- CsPbI3 (Pm-3m), on the lattice of RbPbI3: DFT-PBEsol mean distance to the nearest neighbour 3.373 Å, mean distance from the Cs site to its 12 nearest neighbours 4.405 Å
- rock-salt ZrN (Fm-3m), at 10 GPa: DFT (LDA) density of states within about 0.2 eV of the Fermi level 0.311 states/eV per atom, mean Fermi velocity 10.70 10⁵ m/s, shear modulus (Hill average) 183.8 GPa, Young's modulus (Hill average) 464.3 GPa, elastic constant C11 720.7 GPa, elastic constant C12 129.1 GPa [measured: ZrN (fcc, Fm-3m) at ambient pressure: Young's modulus 510 GPa; ZrN (rock salt, Fm-3m) at ambient pressure: shear modulus 153 GPa (average shear modulus), C11 471 GPa, C12 88 GPa]
- monoclinic ordered CdS0.5Se0.5 (#12): DFT-PBE calculated band gap 0.22 eV
- rhombohedral Ga3Al4P5As2 (#160): DFT-PBEsol volume 21.0 Å³/atom
- rhombohedral IrRuSi4 (#166): rSCAN calculated band gap 0.00 eV
- orthorhombic niobium(IV) oxide (NbO2) (#62), cell parameters taken from VO2: PBE+U calculated band gap 0.00 eV [measured: unstrained NbO2 (I41/a): band gap 0.88 eV]
- monoclinic ordered In0.25Ga0.75P0.25As0.75 (#6): PBE+SOC (remark: doubtful: it includes the strain energy of another functional's geometry) formation energy -0.30 eV/atom
- orthorhombic ordered Sn0.5Ge0.25Si0.25O2 (#35): DFT-PBEsol formation energy -1.94 eV/atom
- trigonal ordered MoSe0.5Te1.5 (#156), (0001) in-plane biaxial strain of -1.2%: rev-vdW-DF2 strain normal to the (0001) plane 0.609 %
- V2Sn3S8Se2 (P3m1), +3% biaxial strain in the (0001) plane, other dimensions held: PBE+D3(BJ) mean distance to the nearest neighbour 2.545 Å, shortest distance from Sn to its first shell of neighbours 2.583 Å, longest distance from Sn to its first shell of neighbours 2.685 Å
- hexagonal yttrium orthoscandate (YScO3) (#194), uniaxial strain ∥ [1-100]: +1.6%: GLLB-SC electron effective mass 1.02 m_e
- Zn2SnSiO6 (R3), +2.4% biaxial strain in the (0001) plane, other dimensions held: rigid-ion Morse (force field) energy relative to the unstrained cell 15.57 meV/atom, mean in-plane stress, positive in tension 9.519 GPa
- trigonal C2Si (#156): GW (G0W0@PBE) calculated smallest direct gap 4.162 eV
- tetragonal AgI (P4/nmm), +3% biaxial strain in the (001) plane: SevenNet-0+D3(BJ) (machine-learned potential) (remark: without LO-TO splitting) highest zone-center phonon 117 cm-1 [measured: AgI (P63mc): highest zone-centre phonon 112 cm⁻¹ (nanostructure, Raman scattering)]
- tetragonal ordered AlP0.5As0.5 (#115): DFT-PBEsol lattice constant a 3.942 Å, lattice constant c 5.575 Å, density 3.064 g/cm³, mean distance to the nearest neighbour 2.400 Å
- C54 titanium disilicide, (001) in-plane biaxial strain of +1%: DFT-PBE volume 14.5 Å³/atom [measured: unstrained TiSi2 (Fddd): volume 14.14 Å³/atom (diffraction)]
- orthorhombic GaIn2N3 (#36): PET-OMat-S+D3(BJ) (machine-learned potential) volume 14.2 Å³/atom
- HfZrSi2O8 (I-4m2): DFT-PBE (remark: doubtful: it includes the strain energy of another functional's geometry) formation energy -3.17 eV/atom
- ordered AlTe0.25Se0.5S0.25, two-dimensional crystal, uniaxial strain εyy = +4%, y in-plane and ⊥ shortest lattice vector: PBE+D3(BJ) (remark: without LO-TO splitting) highest zone-center phonon 457 cm-1
- orthorhombic VTi3Si8 (#21), (001) in-plane biaxial strain of -1%: DFT-PBEsol longest distance from Ti to its first shell of neighbours 2.719 Å, strain normal to the (001) plane 0.345 %
- alpha-anhydrous beryllium sulfate: MACE-MPA-0 (machine-learned potential) volume 12.4 Å³/atom [measured: volume 11.59 Å³/atom (diffraction)]
- monoclinic SnPdAg2 (#6), (100) in-plane biaxial strain of -1%: CHGNet 0.3.0 (machine-learned potential) (remark: doubtful: it relaxed to a cell whose proportions differ from the given one's by over 8%) energy relative to the unstrained cell 0.818 meV/atom, mean in-plane stress, positive in tension -0.634 GPa
- ordered GaSe0.5S0.5, two-dimensional crystal, +1% equibiaxial in-plane strain: DFT-r2SCAN (remark: doubtful) electron affinity 3.80 eV
- tetragonal Sn4AuGd2 (#115), uniaxial strain ∥ [100]: +2.4%: DFT-PBE density of states within about 0.2 eV of the Fermi level 0.537 states/eV per atom, spin polarisation near the Fermi level -20.92 %, largest spin moment on one atom 6.963 μB
- rhombohedral Hg4Mg3S2Se5 (#160): PET-OMAD-S (machine-learned potential) formation energy -0.65 eV/atom
- monoclinic ordered Ge0.5Sn2.5N4 (#6): SCAN calculated band gap 0.73 eV
- orthorhombic Ti2HfMg (#25), P = 8 GPa: DFT-PBEsol density of states within about 0.2 eV of the Fermi level 1.231 states/eV per atom
- orthorhombic Mo3RuSi8 (#65), uniaxial strain ∥ [010]: -2%: DFT-PBEsol longest distance from Si to its first shell of neighbours 2.569 Å, mean transverse strain 0.600 %
- monoclinic Pd3LaN2I2 (#9): DFT-r2SCAN volume 23.7 Å³/atom
- CaCo2O4 (Fd-3m): DFT-r2SCAN formation energy -1.84 eV/atom
- trigonal ordered ZnSe0.5Te0.5 (#156), (11-20) in-plane biaxial strain of -0.75%: Stillinger-Weber (force field) energy relative to the unstrained cell 1.175 meV/atom, mean in-plane stress, positive in tension -0.978 GPa
- monoclinic AlScGaInO6 (#8), uniaxial strain ∥ [010]: -1.5%: DFT-PBEsol energy relative to the unstrained cell 2.315 meV/atom, uniaxial stress, positive in tension -4.041 GPa